GdBiS3 (R3c)
functional: r2SCAN+rVV10
mean atomic volume: 26.6 Å3/atom

LiEuH3 (Pm-3m)
functional: r²SCAN
D_calc: 5.22 g/cm^3
energy relative to the most stable decomposition products: -8 meV/atom
atomization energy per atom: 2.76 eV atom⁻¹

Mn2Be17 (R-3m)
functional: GGA-PBE
E_form: -0.07 eV atom⁻¹

hexagonal ordered Hf0.5Zr0.5IrSn (P-6)
functional: r²SCAN
calculated energy gap: 0.00 eV

orthorhombic Na2TiAs2 (Ibam)
functional: GGA-PBE
net magnetization: 0.00 μB/atom

cubic Lu2CdTe4 (Fd-3m)
functional: r2SCAN+rVV10
bulk modulus B0: 49 GPa

triclinic Cr7Se9Cl3 (P1)
functional: r²SCAN
E_form: -0.95 eV atom⁻¹

tetragonal Os2CuSnSb4 (I-42m)
functional: r²SCAN
mean atomic volume: 27.8 Å3/atom

orthorhombic Li2PdSe2 (Immm)
functional: r²SCAN
E_form: -0.88 eV atom⁻¹

tetragonal MnW2O4 (I41/amd)
functional: r2SCAN+U
maximum magnetic moment on an individual atom: 4.10 μB
Js: 0.00 T
energy by which FM order is favored over the best competing order: -219 meV per magnetic atom

orthorhombic BOF (Pmc21)
functional: r2SCAN+rVV10
mean atomic volume: 10.2 Å3/atom

cubic Li2MgGe (Fm-3m)
functional: GGA-PBE
D_calc: 2.87 g/cm^3
energy relative to the most stable decomposition products: 60 meV/atom
atomization energy per atom: 2.40 eV atom⁻¹
electronic density of states at the Fermi level N(EF): 0.20 per eV per atom

monoclinic NaLu2HF6 (Cm)
functional: r²SCAN
D_calc: 6.95 g/cm^3
energy relative to the most stable decomposition products: 95 meV/atom
atomization energy per atom: 5.27 eV atom⁻¹

kermesite (Sb2OS2)
functional: r2SCAN+D4
mean atomic volume: 22.5 Å3/atom
experiment: volume 22.01 Å³/atom (diffraction)

TlCuHgTeSe (Pnma)
functional: r2SCAN+rVV10
E_form: -0.19 eV atom⁻¹

hexagonal Re3Co (P63/mmc)
functional: r²SCAN
net magnetization: 0.17 μB/atom